DFT results

Formula; Symmetry; System; Method; Remark; Result; experiment
Bi2SeTe2; R-3m; -; PET-OMAD-S (machine-learned potential); doubtful: it includes the strain energy of another functional's geometry; heat of formation -0.3 eV/atom; formation enthalpy = -112 kJ/mol
NbTaSe5; Amm2; -; DFT-LDA; doubtful: it includes the strain energy of another functional's geometry; heat of formation -0.4 eV/atom; -
Nb2Ti2HfN5; R3m; -3% uniaxial strain along [11-20]; r²SCAN; -; volume per atom 10 Å3/atom; -
FeTe; -; ultrathin sheet; r²SCAN; -; net spin moment 1.3 μB per atom; -
LiC; Immm; +2% biaxial strain in the (010) plane; GGA-PBEsol; -; "lattice parameter a 3.644 Å; unit cell dimension b 4.795 Å; lattice constant c 5.412 Å; crystal density 1.331 g/cm3; average nearest-neighbor distance 1.725 Å; shortest center-to-vertex distance in the C coordination polyhedron 1.259 Å"; "LiC (Immm): a = 3.652, b = 4.831, c = 5.434 Å (diffraction, on the paper's own axes); unstrained LiC (orthorhombic, Immm): density = 1.3 g/cm³"
Ti3Zr2HfN6; C2/m; -; PET-OMat-S (machine-learned potential); -; volume per atom 11 Å3/atom; -
cubic diamond (C); -; +0.5% biaxial strain in the (111) plane; GGA-PBEsol; -; static dielectric constant 6; unstrained C (diamond, Fd-3m): static permittivity = 5.8
SnGeS4; I-4; +1.6% uniaxial strain along [100]; GGA-PBEsol; -; volume per atom 26 Å3/atom; -